Computed values

Crystal & Symmetry & System & Method & Remark & Volume [Å³/atom] & experiment \\
\hline
monoclinic zinc tungsten oxide & - & +1% isotropic strain within the (100) plane & DFT-PBE & - & 12 & unstrained ZnWO4 (P2/c): volume 11.03 Å³/atom (diffraction) \\
GaAlP$_2$N$_4$ & Pmm2, #25 & - & PBE+D3(BJ) & - & 11 & - \\
TaNbP$_2$ & Imm2, #44 & +0.5% axial strain in the [100] direction & DFT-PBE & - & 16 & - \\
BaCdFeH$_6$ & F$\bar{4}$3m, #216 & - & DFT-PBE & - & 11 & - \\
InCu$_7$O$_4$ & C2/m, #12 & -0.5% axial strain in the [001] direction & MACE-MPA-0+D3(BJ) (machine-learned potential) & - & 14 & - \\
calcium carbonate & Pnma, #62 & -0.8% isotropic strain within the (001) plane & DFT-PBEsol & - & 12 & unstrained CaCO3 (Pnma): volume 11.35 Å³/atom (diffraction) \\
rock-salt TiC & Fm-3m & - & GFN1-xTB (tight binding) & - & 10 & volume 10.13 Å³/atom (diffraction) \\
Ti$_8$Si$_7$Ge & P2/m, #10 & +1.2% axial strain in the [100] direction & PET-OMAD-S (machine-learned potential) & doubtful & 14 & - \\
wurtzite zinc(II) sulfide & P6$_3$mc, #186 & - & PBEsol+D3(BJ) & - & 19 & volume 19.81 Å³/atom (diffraction) \\
Cs2AuAsI6 & I4/mmm & - & PET-MAD-S 1.6 (machine-learned potential) & - & 40 & - \\
MgZnO$_2$ & Cmmm, #65 & - & rigid-ion Morse (force field) & - & 12 & - \\
eulytite (bismuth orthosilicate) & - & -0.8% axial strain in the [001] direction & PET-MAD-S 1.6 (machine-learned potential) & - & 14 & unstrained Bi4Si3O12 (I-43d): volume 14.32 Å³/atom (diffraction) \\
KCr$_3$O$_8$ & C2/m, #12 & -1% axial strain in the [001] direction & DFT-PBEsol & - & 15 & unstrained KCr3O8 (C2/m): volume 14.85 Å³/atom (diffraction) \\
Hf5Al2C3 & R-3m & - & DFT-PBEsol & - & 15 & - \\
RbCd$_2$AsSe & I$\bar{4}$m2, #119 & - & PET-OMAD-S+D3(BJ) (machine-learned potential) & - & 32 & - \\
shandite-type Co$_3$In$_2$S$_2$ & - & - & SevenNet-0 (machine-learned potential) & - & 16 & volume 15.93 Å³/atom (diffraction) \\